First-principles data

Within hybrid DFT (HSE06), TiSnS4 (space group P3m1) is found to have a theoretical minimum direct energy gap of 1.365 eV.

SnGe2Se3 (space group P3m1, No. 156) was studied in DFT-PBE, where its volume per atom equals 25 A^3/atom.

Within PBE+D3(BJ), CdBiO2Cl (space group P21/m) (+0.5% uniaxial strain along [001]) (remark: doubtful) is found to have an orientationally averaged effective hole mass (harmonic average) of 2.241 m_0.

AlGa3O6 (space group R3) (+3% biaxial strain in the (0001) plane, other dimensions held) was studied in DFT (LDA), where its effective mass of electrons equals 0.25 m_0.

AlScO3 (space group Pm-3m, No. 221) was studied in DFT-PBE, where its incompressibility equals 203 GPa. In experiments on AlScO3 (orthorhombic perovskite, Pnma), the bulk modulus is 218 GPa (298 K).

TiNbNO3 (space group P21, No. 4) was studied in DFT-PBEsol, where its εs equals 29.

Within EAM (force field), PdCo3 (space group Pm-3m, No. 221) (lattice fixed to that of PdCu3) is found to have a min. optical phonon freq. at Γ (imag. as negative) of 154.8 1/cm.

tantalum monocarbide (TaC) (space group R3m, No. 160) was studied in optB88-vdW, where its volume per atom equals 13 A^3/atom. In the lab, TaC (Fm-3m) shows a volume of 11.04 Å³/atom (diffraction).

Within DFT-PBEsol, CdZnS2 (space group P3m1, No. 156) (under uniaxial strain of +1% in the [0001] direction) is found to have a theoretical minimum direct energy gap of 1.176 eV.

Within DFT (LDA), Al4PSb3 (space group Pmm2) is found to have a theoretical E_gap of 0.6 eV.

Ti2SSe2Te (space group P-3m1, No. 164) was studied in PBE+D3(BJ), where its volume per atom equals 21 A^3/atom.

Within HSE06@PBE, Li4AsH (space group I41/a, No. 88) (under uniaxial strain of -0.75% in the [001] direction) is found to have a theoretical E_gap of 1.6 eV.

Within DFT-PBEsol, GaAlN2 (space group P3m1, No. 156) (biaxial ε∥ = -1%, (0001) plane) is found to have an a of 3.115 Å, a cell parameter along the c axis of 5.121 Å, a ρ of 4.814 g/cc, an average nearest-neighbour interatomic distance of 1.901 Å, a minimum distance from Al to its nearest neighbors of 1.893 Å and a longest Al–X distance (X = first-shell neighbor) of 1.895 Å.

Within DFT-PBEsol, niobium phosphide (NbP) (space group I41md, No. 109) is found to have an a of 3.319 Å, a cell parameter along the c axis of 11.29 Å, a ρ of 6.617 g/cc, an average nearest-neighbour interatomic distance of 2.518 Å, a minimum distance from Nb to its nearest neighbors of 2.518 Å and a longest Nb–X distance (X = first-shell neighbor) of 2.524 Å. When NbP (I41md) is measured, a = 3.331, c = 11.365 Å and the density is 6.54 g/cm³ (β, X-ray).

cubic hafnia was studied in SevenNet-0+D3(BJ) (machine-learned potential), where its E_f equals -3.6 eV/atom. Experimentally, HfO2 (phase not stated) has a formation enthalpy of -1113.7 kJ/mol.

orthorhombic MnP (space group Pnma) was studied in DFT-PBE, where its magnetization M equals 0.7 μB/atom. Experiment gives MnP (Pnma) a saturation moment per atom of 0.65 μB (MnP type, saturation magnetisation).

GeGa2Te4 (space group I-4m2, No. 119) (lattice fixed to that of GeSc2Te4) was studied in DFT-PBE, where its min. optical phonon freq. at Γ (imag. as negative) equals -51.72 1/cm.

Within r2SCAN+rVV10, Ca2FeSbO6 (space group P21/m, No. 11) (at p = 4.5 GPa) (remark: not the ground state) is found to have a largest atomic spin magnetic moment of 4.129 Bohr magnetons.

InBAs2 (space group R3m, No. 160) was studied in PET-OMAD-S (machine-learned potential), where its E_f equals 0.3 eV/atom.

Within PBE+U, Na2LiCr6O13 (space group C2/m) is found to have a largest atomic spin magnetic moment of 2.690 Bohr magnetons.

Within DFT (r2SCAN), Ge2ZrSiO6 (space group Amm2, No. 38) is found to have an effective mass of electrons of 0.48 m_0.

Mo2Zr2TiN5 (space group R-3m, No. 166) was studied in rev-vdW-DF2 (remark: doubtful: the k-mesh, or the interpolation on it, may be too coarse), where its near-Fermi-level density of states (DOS, window half-width ≈ 0.2 eV) equals 0.511 states/eV per atom.

Within DFT-PBEsol, SrVSb2 (space group I4/mmm, No. 139) (biaxial ε∥ = +1%, (110) plane) is found to have a strain perpendicular to the (110) plane of -0.687 %.

Within DFT-PBEsol, MgBe4SSe4 (space group Imm2, No. 44) is found to have a min. optical phonon freq. at Γ (imag. as negative) of 66.69 1/cm.

Within DFT (r2SCAN), AuCuSn2 (space group Pnnm, No. 58) (under uniaxial strain of -2% in the [010] direction) is found to have a volume per atom of 21 A^3/atom.

Within DFT (r2SCAN), ZrCoBi (space group F-43m) is found to have an effective mass of electrons of 1.55 m_0.

Within DFT (r2SCAN), Y3Sc2In3N8 (space group Cm) (+1% biaxial strain in the (010) plane) is found to have a volume per atom of 13 A^3/atom.

Ge2Sb2Te5 (space group Cm) was studied in DFT-PBEsol, where its volume per atom equals 30 A^3/atom.

LiLaAg2 (space group P4/mmm, No. 123) (under uniaxial strain of +0.8% in the [110] direction) was studied in LDA (VWN), where its near-Fermi-level density of states (DOS, window half-width ≈ 0.2 eV) equals 0.648 states/eV per atom and its Fermi-surface average of vF equals 5.175 10⁵ m/s.

SiGe (space group P3m1) was studied in MACE-MPA-0 (machine-learned potential), where its E_f equals 0.0 eV/atom.

lithium indium oxide (LiInO2) (space group I41/amd, No. 141) (biaxial ε∥ = +2.4%, (001) plane) was studied in HSE06@PBE, where its theoretical E_gap equals 3.4 eV. Experimentally, LiInO2 (I41/amd) has an optical gap of 4.0 eV (from a Tauc plot, at an unstated temperature, by diffuse reflectance, on a powder).

Within DFT (r2SCAN), ZrSe2 (space group P-3m1) is found to have a theoretical minimum direct energy gap of 1.233 eV. In experiments on it, the smallest direct gap is 1.61 eV.